First-principles data

## Cd3SeTe2 (space group C222), under biaxial strain of -4.5% in the (100) plane
DFT (r2SCAN) results
calculated smallest direct gap: 0.482 eV

## SnCO4 (space group C2)
HSE06@PBE results
calculated smallest direct gap: 4.068 eV

## Al4Se3S (space group P3m1)
GW (G0W0 from PBEsol) results
calculated smallest direct gap: 3.285 eV

## ordered ZrS1.5Se0.5 (space group P3m1)
HSEsol results
calculated smallest direct gap: 1.779 eV

## CdHgZnS3 (space group P3m1), under biaxial strain of -3.6% in the (0001) plane
PBE0 results
calculated smallest direct gap: 1.935 eV

## SrLaGaO4 (space group I4mm)
HSE06@PBE results
calculated smallest direct gap: 5.465 eV

## Mg2TiSiO6 (space group R3)
RPBE results
calculated smallest direct gap: 3.500 eV

## La4Ti3O12 (space group R-3)
hybrid DFT (HSE06) results
calculated smallest direct gap: 4.533 eV
measured: band gap 3.95 eV (powder, diffuse reflectance onset)

## SiC7 (space group P-43m)
DFT (LDA) results
calculated smallest direct gap: 3.005 eV

## 4H-Si
PBE0 results
calculated smallest direct gap: 2.798 eV
measured: Si (Fd-3m): smallest direct gap 3.4 eV (300 K)

## zincblende BP (space group F-43m), ε_[110] = -3%, uniaxial
GW (G0W0 from PBEsol) results
calculated smallest direct gap: 3.782 eV
measured: BP (F-43m): smallest direct gap 4.25 eV (film, photo- and electroreflectance)

## ordered MoSe0.5Te1.5 (space group P3m1), under biaxial strain of -0.5% in the (0001) plane
TASK results
calculated smallest direct gap: 0.885 eV

## BiSbSeTe2 (space group Cm)
HSE06@PBE results
remark: doubtful: the gap is so narrow that the bands may be crossed or inverted
calculated smallest direct gap: 0.033 eV

## Pb2AlTaO6 (space group P4/mmm)
HSE06@PBE results
calculated smallest direct gap: 2.911 eV

## Cd3Se2Te (space group P3m1)
HSE06@PBE results
calculated smallest direct gap: 0.843 eV

## ordered Mg0.5Cd0.5Cl2, two-dimensional structure, +2% in-plane uniaxial strain perpendicular to the shortest lattice vector
PBE+SOC results
calculated smallest direct gap: 4.373 eV

## GeSi11 (space group C2), shear strain of +1.5% between the [100] and [010] directions
HSE06@PBE results
calculated smallest direct gap: 1.140 eV

## 10H-ZnS, -1.5% [11-20] uniaxial strain, lateral dimensions fixed
PBE0@PBE results
calculated smallest direct gap: 4.104 eV
measured: unstrained ZnS (sphalerite, F-43m): band gap 3.6 eV

## Pb2TiSnO6 (space group Pmm2), +1.5% biaxial strain in the (010) plane, other dimensions held
r2SCAN0 results
calculated smallest direct gap: 3.968 eV

## LiNbO3 (space group R-3c), under 16 GPa pressure
DFT (r2SCAN) results
calculated smallest direct gap: 3.276 eV
measured: LiNbO3 (R3c) at ambient pressure: smallest direct gap 3.8 eV (single crystal, optical absorption)

## Na2CaOF2 (space group P4/mmm), ε_[001] = +0.5%, uniaxial
DFT (PBEsol) results
calculated smallest direct gap: 2.222 eV

## In2GaAlN4 (space group Pm)
GW (G0W0 from PBE) results
calculated smallest direct gap: 1.356 eV

## Cd6SeTe5 (space group P3m1)
DFT (LDA) results
calculated smallest direct gap: 0.249 eV

## CuGaSSe (space group Cc), under biaxial strain of +1.2% in the (100) plane
DFT (r2SCAN) results
calculated smallest direct gap: 0.543 eV
measured: unstrained CuGaSSe (I-42d): optical gap 1.92 eV (absorption)